Calculated properties

## PtMoSe4 (No. 187)
PBE+D3(BJ) results
V/N: 20.0 A^3/atom

## SnSi2O6 (C2), -1.6% biaxial strain in the (001) plane
GGA-PBEsol results
V/N: 13.7 A^3/atom

## Cs2SiF6 (cesium hexafluorosilicate) (No. 225)
PET-MAD-S 1.6 (machine-learned potential) results
V/N: 19.5 A^3/atom
experimental value: volume 19.52 Å³/atom (diffraction)

## CuMn2InTe4 (I-42m)
GGA-PBE results
V/N: 30.7 A^3/atom

## marcasite-type ruthenium diantimonide, -0.75% biaxial strain in the (100) plane
GGA-PBE results
V/N: 22.2 A^3/atom
experimental value: unstrained RuSb2 (Pnnm): volume 21.05 Å³/atom (diffraction)

## K2Li2TeSe3 (P3m1), at 0.5 GPa
PET-OMat-S (machine-learned potential) results
V/N: 29.0 A^3/atom

## SnSi5C6 (No. 8), -1.2% biaxial strain in the (001) plane
GFN1-xTB (tight binding) results
V/N: 11.4 A^3/atom

## ordered Hf0.5Ti0.5O2 (No. 12), -1.5% uniaxial strain along [010]
GGA-PBE results
V/N: 12.9 A^3/atom

## PtSSe (No. 156), P3m1 order with 20% unlike pairs
rev-vdW-DF2 results
remark: doubtful: it relaxed to a cell whose proportions differ from the given one's by over 8%
V/N: 20.2 A^3/atom

## LiICl2 (No. 166)
GGA-PBE results
V/N: 35.0 A^3/atom

## Cr4Sc2O9 (No. 55)
PBE+U results
V/N: 11.8 A^3/atom

## anti-K2NiF4-type Ca4Sb2O, -1% biaxial strain in the (001) plane
r²SCAN results
V/N: 25.4 A^3/atom
experimental value: unstrained Ca4Sb2O (I4/mmm): volume 25.53 Å³/atom (diffraction)

## Ti2InN (P63/mmc)
PET-OMAD-S (machine-learned potential) results
V/N: 14.0 A^3/atom

## VNbO4 (I-4m2)
PET-OMat-S (machine-learned potential) results
V/N: 12.9 A^3/atom

## HgAlZr2O6 (Pmm2), at 5 GPa
MACE-MPA-0 (machine-learned potential) results
V/N: 13.8 A^3/atom

## Cu2CoSnSe4 (copper cobalt tin selenide) (No. 42), -1.5% uniaxial strain along [001]
MACE-MPA-0 (machine-learned potential) results
V/N: 22.9 A^3/atom
experimental value: unstrained Cu2CoSnSe4 (I-42m): volume 22.72 Å³/atom (diffraction)

## ordered PtGe0.5Si0.5 (No. 11)
GGA-PBE results
V/N: 16.2 A^3/atom

## iron orthosilicate spinel
PET-OMat-S (machine-learned potential) results
V/N: 10.3 A^3/atom
experimental value: volume 9.98 Å³/atom (293 K, diffraction)

## monoclinic cobalt diantimonide, +0.5% uniaxial strain along [100]
PET-MAD-S 1.6 (machine-learned potential) results
V/N: 20.2 A^3/atom

## HgCd2Te3 (No. 156)
PBEsol+D3(BJ) results
V/N: 32.7 A^3/atom

## marcasite-type OsAs2, +0.5% biaxial strain in the (010) plane
MACE-MPA-0 (machine-learned potential) results
V/N: 17.3 A^3/atom
experimental value: unstrained OsAs2 (Pnnm): volume 16.82 Å³/atom (diffraction)

## TiCaSrO4 (No. 107), -1% biaxial strain in the (001) plane
GGA-PBE results
V/N: 13.1 A^3/atom

## LaBiAl2O6 (P42/mcm)
r²SCAN results
V/N: 10.8 A^3/atom

## C15 ZrZn2 (Fd-3m), at 7.5 GPa
GGA-PBEsol results
V/N: 15.2 A^3/atom
experimental value: ZrZn2 (Fd-3m) at ambient pressure: volume 16.86 Å³/atom (diffraction)

## W (P63/mmc)
PET-OMat-S (machine-learned potential) results
V/N: 16.6 A^3/atom
experimental value: W (Im-3m): volume 15.85 Å³/atom (diffraction)

## AgYSTe (No. 25), -1% biaxial strain in the (001) plane
PET-OMat-S+D3(BJ) (machine-learned potential) results
V/N: 24.4 A^3/atom

## Ru3RhAl4 (P4/mmm), P4/mmm order with 33% unlike pairs
MACE-MPA-0 (machine-learned potential) results
V/N: 13.6 A^3/atom

## FeCo2Pd (Pmmm)
PET-OMat-S (machine-learned potential) results
V/N: 12.3 A^3/atom

## cubic rhenium trioxide, +2% uniaxial strain along [001]
r²SCAN results
V/N: 13.6 A^3/atom
experimental value: unstrained ReO3 (Pm-3m): volume 13.02 Å³/atom (diffraction)

## SnSTe (No. 156)
rev-vdW-DF2 results
V/N: 27.3 A^3/atom

## Ti (P6/mmm)
r²SCAN results
V/N: 17.0 A^3/atom
experimental value: Ti (P63/mmc): volume 17.66 Å³/atom (diffraction)

## Sn2AlMn2In (No. 99), spins alternating (001) planes
DFT-LDA results
V/N: 18.1 A^3/atom